Computed values

| compound | space group | system | functional | remark | net magnetic moment μ [μB per atom] | observed |
|---|---|---|---|---|---|---|
| MnPtGe | P63/mmc | - | DFT (PBE) | - | 1.20 | MnPtGe (P-62c): saturation moment per atom 1.1 μB (powder, 1.8 K, SQUID magnetometry) |
| LiV2O5 | Pnma | - | optB88-vdW | - | 0.12 | - |
| WCr3O8 | Pm | -1.5% biaxial strain in the (001) plane | DFT (r2SCAN) | - | 0.63 | - |
| Fe2Co6NiSi3 | I4/mmm | +2% uniaxial strain along [100] | DFT (r2SCAN) | - | 1.21 | - |
| Sr2RuTaO6 | P4/mmm | - | DFT (r2SCAN) | - | 0.11 | - |
| Ruddlesden-Popper Sr2MnO4 | - | +2.25% shear strain between [100] and [001] | DFT-LDA | - | 0.00 | - |
| ZrCr2Nb2N5 | Imm2 | - | DFT (PBE) | not the ground state | 0.51 | - |
| LiMnF3 | Pm-3m | - | PBE+U | - | 0.00 | - |
| Bh-ordered CoPt | - | at 4 GPa | DFT-LDA | - | 1.07 | CoPt (P4/mmm) at ambient pressure: net moment 1.2 μB/atom |
| YCr6Ge5Si | Cmcm | - | DFT (PBE) | - | 0.00 | - |
| GaNi2Cu | Fm-3m | on the lattice of TiNi2Cu | DFT-LDA | - | 0.00 | - |
| Mn3Sn3SiO8 | Cmc2_1 | - | DFT (r2SCAN) | - | 0.33 | - |
| Ba2ZrVO6 | P4/mmm | - | rSCAN | - | 0.10 | - |
| Ce2Cl3Br3 | Pm | -3.6% uniaxial strain along [010] | PBE+D3 | - | 0.25 | - |
| CrZrCN | R3m | on the lattice of CrTiCN | DFT (r2SCAN) | - | 0.59 | - |
| CuCoPtNi | Pmmm | - | PW91 | - | 0.67 | - |
| Ruddlesden–Popper Sr3V2O7 | - | - | LAK | - | 0.17 | - |
| CaMnTe2 | C2/m | -0.75% uniaxial strain along [010] | DFT (PBE) | - | 0.00 | - |
| LiAgMn2O4 | P2/m | spins alternating (001) planes | DFT (PBE) | - | 0.00 | - |
| MnNb2O6 | P42/mnm | +1.6% uniaxial strain along [110], other dimensions held | DFT (PBEsol) | - | 0.56 | - |
| Cr4OTe3Cl4 | Pmm2 | - | LDA+U | - | 1.12 | - |
| Fe4SeTe3 | P-6m2 | - | DFT (r2SCAN) | - | 1.12 | - |
| Cr2As | P4/nmm | - | DFT-LDA | doubtful | 0.21 | - |
| Cs2NiO2 | I4/mmm | on the lattice of Rb2NiO2 | LAK | - | 0.40 | - |